Calculated properties

| crystal | space group | system | theory | remark | magnetic moment [μB/atom] | measured |
|---|---|---|---|---|---|---|
| Sr2GdAu5S6 | C2/m | - | PBE+U | - | 0.50 | - |
| Y2Mn2O7 | Fd-3m | -0.75% biaxial strain in the (001) plane | SCAN | - | 0.55 | unstrained Y2Mn2O7 (Fd-3m): saturation moment per atom 0.4818 μB (powder, 5 K, magnetization versus field) |
| Rb2RuF6 | P-3m1 | - | HSE | - | 0.22 | - |
| monoclinic Co2Fe6Ni3Pt | Pm, monoclinic | +1.2% biaxial strain in the (001) plane | GGA-PBE | - | 1.77 | - |
| NdAuPb | P63mc | - | r2SCAN+D3(BJ) | - | 1.14 | - |
| 1T-chromium disulfide | - | - | r²SCAN | - | 0.71 | - |
| γ′-AlNi3 | Pm-3m, cubic | on the lattice of MnNi3 | GGA-PBEsol | - | 0.17 | unstrained AlNi3 (Pm-3m): net moment 0.0563 μB/atom (at a low temperature) |
| triclinic Fe4Li3NaO8 | P-1, triclinic | - | r²SCAN | - | 0.00 | - |
| rhombohedral BiFeS3 | R3m, rhombohedral | at 8 GPa | GGA-PBEsol | doubtful | 0.30 | - |
| TiReS4 | P-6m2 | on the lattice of WReS4 | PBE+D3(BJ) | - | 0.07 | - |
| cubic ErPt4Re | F-43m, cubic | - | GGA-PBEsol | - | 0.81 | - |
| orthorhombic Co2NiPt | Cmmm, orthorhombic | - | r²SCAN | - | 1.25 | - |
| tetragonal Bi2FeO6Sc | P4/mmm, tetragonal | - | HSE | - | 0.28 | - |
| Ni2GeO4 | Fd-3m | +1.5% biaxial strain in the (001) plane, other dimensions held | PBEsol0 | - | 0.57 | - |
| hexagonal Co9Mo | P-6m2, hexagonal | +0.8% biaxial strain in the (0001) plane | GGA-PBEsol | - | 1.34 | - |
| tetragonal Fe2NiZn | P4/mmm, tetragonal | - | GGA-PBEsol | - | 1.35 | - |
| cubic Co3Fe | Pm-3m, cubic | - | r²SCAN | - | 2.03 | - |
| TaVO4 | P21/c | on the lattice of TaNbO4 | GGA-PBEsol | - | 0.33 | - |
| SrAuMnAs2 | I-4m2 | - | LAK | - | 0.83 | - |
| SbVSe4 | P-6m2 | +3% biaxial strain in the (11-20) plane | PBE+D3(BJ) | - | 0.16 | - |
| monoclinic HfO8Ti2V | P2, monoclinic | -1% uniaxial strain along [010] | GGA-PBE | - | 0.08 | - |
| rhombohedral FeMn2Te3 | R-3c, rhombohedral | at 8 GPa | GGA-PBEsol | doubtful | 0.59 | - |
| trigonal Cu2NaO12V6 | P-3, trigonal | - | PBE+U | - | 0.43 | - |
| monoclinic CrTe4V | P2/m, monoclinic | +1.8% shear strain between [010] and [001] | vdW-DF-cx | - | 0.61 | - |